DFT results

[ωB97X] AuCs5O2Te (P4/mmm), -1.5% uniaxial strain along [001]: calculated band gap = 6.2 eV
[r2SCAN meta-GGA] Au9Bi2In3Sb (R3), at 8 GPa: calculated band gap = 0.0 eV
[r2SCAN meta-GGA] La2O2Te (I4/mmm): calculated band gap = 2.5 eV
[DFT (PBEsol)] BMnW (P4/mbm): calculated band gap = 0.0 eV
[r2SCAN meta-GGA] NpOs2Si2 (I4/mmm): E_f = -0.7 eV/atom
[r2SCAN meta-GGA] C11b AlCr2 (I4/mmm), +0.5% uniaxial strain along [001]: calculated band gap = 0.0 eV
[AM05+SOC] CsF6Tc (R-3m) (remark: doubtful: a missing or small moment may come from starting with too little spin, or none): DOS near EF (about ±0.2 eV) = 1.694 states/eV per atom
[SOGGA] FeHf3Ir2 (P4/mmm): volume per atom = 16 Å³/atom
[MACE-MPA-0 (machine-learned potential)] CaTa2O6 (P4/mmm), on the lattice of SrTa2O6: bulk elastic modulus = 177 GPa
[DFT (PBEsol)] Ti3AlN (Pm-3m), -3% biaxial strain in the (111) plane: volume per atom = 13 Å³/atom
[PBEsol+DMFT] Al3Co4W (I4/mmm): max. long-lived d moment (PM state) = 0.398 μB, max. instantaneous d moment = 1.411 μB, ratio of the quasiparticle effective mass to the band mass = 1.716
[DFT (PBEsol)] CdPb2Pd3Y3 (Amm2): E_f = -0.8 eV/atom
[PBE0] MgPb4Se3Te2 (R-3m): volume per atom = 30 Å³/atom
[HSE06 hybrid DFT] ordered Ba0.25Ca0.75O (Cmmm): calculated direct band gap = 4.383 eV
[HSE06+D3(BJ)] C10H5ClO3 (P-1), at 4 GPa: calculated direct band gap = 3.824 eV
[DFT (PBEsol)] Rb2K2AgAuP2 (Pm), +1.5% biaxial strain in the (010) plane: volume per atom = 29 Å³/atom
[MACE-MPA-0 (machine-learned potential)] V2GaC (P63/mmc): bulk elastic modulus = 176 GPa
[HSE06 hybrid DFT] Cs2I6LiLu (I4/mmm): calculated band gap = 4.3 eV
[r2SCAN meta-GGA] GaYZn2 (Cmcm): DOS near EF (about ±0.2 eV) = 0.271 states/eV per atom
[r2SCAN meta-GGA] Sc4AuNi2Zn (R-3m): density = 6.706 g/cm³, mean nearest-neighbour distance = 2.761 Å, a = 4.598 Å, c-axis length = 22.70 Å, mean bond length between the Au site and its 8 nearest neighbours = 2.836 Å
[r2SCAN meta-GGA] CaCePd2As2 (Pmma), -2.4% uniaxial strain along [001], other dimensions held: calculated band gap = 0.0 eV
[r2SCAN+D3(BJ)-ATM] C13H10N4O5 (C2): volume per atom = 10 Å³/atom [observed: volume 9.89 Å³/atom (120 K, diffraction)]
[PET-OMat-S (machine-learned potential)] Pd5Mn (Cmmm): wavenumber of the lowest-lying optical phonon at the Brillouin zone centre (negative if imaginary) = 114.7 cm^-1
[SevenNet-l3i5 (machine-learned potential)] As2La2O2TiZn (P-4m2): VRH shear modulus G = 29.73 GPa, isotropic Young's modulus in the Voigt–Reuss–Hill (VRH) scheme = 77.55 GPa, elastic stiffness coefficient c11 = 118.6 GPa, elastic stiffness coefficient c12 = 52.01 GPa, elastic stiffness coefficient c13 = 45.13 GPa, elastic stiffness coefficient c33 = 84.03 GPa
[MEAM (force field)] Al2Fe3 (Fdd2), -2.4% biaxial strain in the (010) plane: E_strained − E_unstrained = 11.25 meV per atom, mean biaxial stress (tension positive) = -6.092 GPa
[DFT (PBEsol)] MnPt5 (P4/mmm) (remark: not the ground state): bulk elastic modulus = 244 GPa
[MACE-MPA-0 (machine-learned potential)] EuMg2 (P6/mmm) (remark: doubtful: it relaxed to a cell whose proportions differ from the given one's by over 8%): volume per atom = 30 Å³/atom [observed: EuMg2 (P63/mmc): volume 30.40 Å³/atom (diffraction)]
[r2SCAN+D3(BJ)] C6H4N2O (P21/c), at 0.5 GPa (remark: doubtful): orientationally averaged effective hole mass (harmonic average) = 3.994 m_e
[r2SCAN meta-GGA] ordered LiGaSe1.5Te0.5 (C2): bulk elastic modulus = 37 GPa
[r2SCAN meta-GGA] C2N2NbTi3 (R3m): DOS near EF (about ±0.2 eV) = 0.358 states/eV per atom
[r2SCAN+rVV10] Br2I2S3W2 (P1): E_f = -0.4 eV/atom
[PET-OMat-S (machine-learned potential)] HfRh2P2 (P-3m1): elastic stiffness coefficient c44 = 83.06 GPa, Poisson's ratio (Voigt–Reuss–Hill average) = 0.340, vL (polycrystal) = 5.292 km s⁻¹, aggregate shear-wave velocity VS = 2.607 km s⁻¹, θD from the mean sound velocity = 347.8 K